Calculated properties

At the r2SCAN+D3(BJ) level, MgGeN2 (P3m1) (remark: doubtful) shows a hole conductivity effective mass (directional harmonic mean) of 0.681 m_e. At the rev-vdW-DF2 level, a neutral vacancy on the Te sublattice (V_Te) (site 2 of 2) in ordered WS0.5Se0.5Te (P3m1) (24-atom cell) shows a theoretical HOMO-LUMO energy gap ΔEHL of 0.189 eV. According to r²SCAN, ordered Ba0.75Sr0.25 (Fm-3m) has an average DOS within approximately ±0.4 eV of the Fermi level of 1.457 states/eV per atom, a G_Hill of 5.88 GPa, a VRH Young's modulus of 14.51 GPa, an enthalpy of mixing ΔH_mix with respect to pure Im-3m strontium and Im-3m barium of 2.838 meV atom⁻¹ and a Poisson's ratio from the Hill-averaged bulk and shear moduli of 0.233. At the r²SCAN level, ordered PbMo0.5W0.5O4 (I-4) shows a ΔHf of -2.1 eV/atom. According to revTPSS, Hf4AgZnAl2Ga4 (P-1) (remark: doubtful: it includes the strain energy of another functional's geometry) has a ΔHf of -0.5 eV/atom. At the PBE+D3(BJ) level, SnZrS2Se2 (Pm) (remark: without LO-TO splitting) shows a top zone-centre optical mode of 318 1/cm. At the r2SCAN+rVV10 level, neutral antisite Ta on the Ti sublattice (Ta_Ti) in TiTaC2 (P4/mmm) (32-atom cell, from the pure elements) (remark: doubtful: it includes the strain energy of another functional's geometry) shows a defect formation enthalpy ΔHf of 0.7 eV. At the GGA-PBEsol level, 18R-ZnS (R3m) shows a lattice parameter a of 3.787 Å and a c-axis length of 55.76 Å. Measurements on it find a = 3.82, c = 46.8 Å (15R, hexagonal axes). At the GGA-PBE level, Ge2Sb2Se5 (010) (Cm) (5.6 Å film) (remark: doubtful: it includes the strain energy of another functional's geometry) shows a γ_surf of 0.1 J/m^2. At the vdW-DF2 level, a 2D sheet of molybdomenite (PbSeO3) (2 layers) shows a VBM depth below vacuum of 6.1 eV. According to r2SCAN+D3(BJ)-ATM, a neutral vacancy on the F sublattice (V_F) in CdBaPF (P4/nmm) (32-atom cell, from the pure elements) has a defect formation enthalpy ΔHf of 6.8 eV. At the GGA-PBEsol level, a sheet of Ge3H (with Cl for the outermost H) shows a conduction band minimum below the vacuum level of 5.6 eV. At the GGA-PBE level, the (001) surface of Fe (Fm-3m) (6.8 Å film) (remark: doubtful) shows a magnetic moment of 2.5 μB per atom. At the r²SCAN level, NiTiSi2 (P4/mmm) shows an average DOS within approximately ±0.4 eV of the Fermi level of 0.468 states/eV per atom. According to GGA-PBEsol, the (100) surface of Ru2CuAl (Pmn21) (8.6 Å film) has a γ_surf of 1.9 J/m^2. According to GGA-PBE, rock-salt GaP has an atomic volume of 17 Å³ per atom. Experimentally, GaP (F-43m) has a volume of 20.24 Å³/atom (diffraction). According to GGA-PBE, a neutral vacancy on the Al sublattice (V_Al) (next to 3 As and 1 P) in ordered AlAs0.5P0.5 (P3m1) (36-atom cell) has an avg. 1NN radial relaxation around the defect (+ outward, − inward) of -0.141 Å and a maximum host-atom displacement of 0.162 Å. At the HSE level, OsSb2 (100) (Pnnm) (11.9 Å film) shows a theoretical bandgap energy of 0.0 eV. When bulk OsSb2 (Pnnm) is measured, the optical gap is 0.21 eV (at 298 K, by diffuse reflectance). According to WC, F substituting for O (F_O) (next to 2 Zr) in ordered Hf0.5Zr0.5O2 (P-4m2) (25% F) (remark: doubtful) has a cell spin magnetic moment of 0.102 μB and a largest atomic spin magnetic moment of 0.051 μB. According to revPBE+D3(BJ), a neutral vacancy on the Sn sublattice (V_Sn) (next to 3 S and 3 Se) in ordered SnS1.25Se0.75 (R3m) (24-atom cell) (remark: doubtful: the moment doesn't fit the electron count, so bands are partly filled on this k-mesh) has a cell spin magnetic moment of 2.222 μB and a largest atomic spin magnetic moment of 0.429 μB. According to GGA-PBEsol, Ru2CeSi2 (100) (I4/mmm) (4.2 Å film) (remark: doubtful) has a magnetic moment of 0.0 μB per atom. According to rSCAN, alpha-cristobalite GeO2 (100) (P41212) (9.9 Å film) has a conduction band minimum below the vacuum level of 5.2 eV. According to GGA-PBE, Sn2SiGe3 (010) (Cm) (4.3 Å film, hydrogen-capped) has a VBM depth below vacuum of 5.0 eV. At the revPBE+D3(BJ) level, CdAg2Li (110) (Fm-3m) (11.7 Å film) (remark: doubtful: it includes the strain energy of another functional's geometry) shows a γ_surf of 1.3 J/m^2. At the HSE06@PBE level, the (0001) face of quartz (SiO2) (P3121) (10.9 Å film) shows a VBM depth below vacuum of 9.7 eV. Experiment gives SiO2 (amorphous) an ionisation energy of 9.4 eV. At the r2SCAN+D3(BJ) level, Al substituting for Te (Al_Te) (3-fold site) in Te6O11Br2 (Cmcm) (1 in 12) shows a cell spin magnetic moment of 0.998 μB and a largest atomic spin magnetic moment of 0.110 μB. According to GGA-PBEsol, ordered In0.5Ga0.5As (100) (Pmn21) (6.2 Å film) has a conduction band minimum below the vacuum level of 4.6 eV. At the GGA-PBEsol level, Mg substituting for Ga in GaN (Cmc21) (under -1.2% of biaxial strain in the (11-20) plane, 1 in 16) shows a lattice parameter a of 3.227 Å, a b-axis lattice constant of 5.444 Å, a c-axis length of 5.121 Å, an average of the 4 shortest interatomic distances from the doping site of 2.030 Å and a ΔV_atom/V_atom of 0.583 %. At the GGA-PBEsol level, SnCs2I6 (111) (Fm-3m) (13.3 Å film) shows a mean NN distance of 3.113 Å, a vertical distance between the film's topmost and bottommost nuclei of 9.980 Å and a shortest nearest-neighbor distance of 2.858 Å. At the PBE+D3(BJ) level, a 2D sheet of ordered Hf0.5Zr0.5S2 (P2/m) (2 layers) shows a VBM depth below vacuum of 6.4 eV. According to GGA-PBE, SnAuNi2 (Cmcm) has an average DOS within approximately ±0.2 eV of the Fermi level of 0.529 states/eV per atom. According to PBE+D3(BJ), a sheet of PdTaNbS6 (Cm) (1 layer) has a work function φ of 5.5 eV.